DFT results

Hf2V2FeRuNi2 in Pmm2, 2 + 2 superlattice | PBEsol | DOS within ~0.4 eV of E_F: 1.044 states/eV per atom
Cu3AsSe2S2 in Cmm2, 1 + 1 superlattice | r2SCAN | DOS within ~0.4 eV of E_F: 0.400 states/eV per atom
CrMoP2 in P-6m2, 2 + 2 superlattice | r2SCAN | DOS within ~0.4 eV of E_F: 0.503 states/eV per atom
CsCl-type NdHg | r2SCAN (remark: doubtful: the cells may be in different spin or electronic states, so their differences needn't come from the stated change) | DOS within ~0.4 eV of E_F: 2.615 states/eV per atom | spin polarization around the Fermi energy: 76.93 % | largest local magnetic moment (spin contribution): 3.606 Bohr magnetons
MgCdGe2P4 in R3m, 1 + 1 superlattice | PBEsol | DOS within ~0.4 eV of E_F: 0.235 states/eV per atom
Ti2MgZnGa2 in P-6m2, 1 + 1 superlattice | PBEsol | DOS within ~0.4 eV of E_F: 0.566 states/eV per atom | shear modulus (VRH average): 72.48 GPa | E_VRH: 176.7 GPa | Γ-point frequency of the computational cell's topmost phonon branch: 379.6 1/cm | ν_H: 0.219 | polycrystalline longitudinal sound velocity: 5.937 km/s
Ca2Al2Ga2SnGe in Cmmm, 1 + 1 superlattice | HSEsol | DOS within ~0.4 eV of E_F: 0.344 states/eV per atom
Hg4SrAs2 in R-3m | r2SCAN | DOS within ~0.4 eV of E_F: 0.317 states/eV per atom
NaTmSe2 in R-3m | PBEsol+SOC | DOS within ~0.4 eV of E_F: 1.639 states/eV per atom | largest local magnetic moment (spin contribution): 1.419 Bohr magnetons | magnitude of the largest atomic orbital magnetic moment: 2.488 Bohr magnetons
BaCrNiAs2 in I-4m2 | PBEsol | DOS within ~0.4 eV of E_F: 0.592 states/eV per atom | largest local magnetic moment (spin contribution): 2.133 Bohr magnetons
AuB2 in P6/mmm | PBEsol+SOC | DOS within ~0.4 eV of E_F: 0.342 states/eV per atom
Hf3Si in Pm-3n | r2SCAN | DOS within ~0.4 eV of E_F: 1.009 states/eV per atom
PdPtB in P2/m, 2 + 2 superlattice | PBEsol | DOS within ~0.4 eV of E_F: 0.274 states/eV per atom | shear modulus (VRH average): 49.00 GPa | E_VRH: 136.9 GPa | ν_H: 0.397 | polycrystalline longitudinal sound velocity: 4.578 km/s | aggregate shear-wave velocity V_S: 1.895 km/s
Y2AgMg in Fm-3m | MS-PBEl | DOS within ~0.4 eV of E_F: 0.963 states/eV per atom
CoNi in P4/nmm, 2 + 2 superlattice | LDA (VWN) | DOS within ~0.4 eV of E_F: 1.255 states/eV per atom | spin polarization around the Fermi energy: -52.35 % | largest local magnetic moment (spin contribution): 1.604 Bohr magnetons; vs lab value: CoNi (alloy, Fm-3m): ordered moment = 1.8 μB (for Co, neutron diffuse scattering)
ordered ScAs0.5Sb0.5 in R-3m | LDA | DOS within ~0.4 eV of E_F: 0.223 states/eV per atom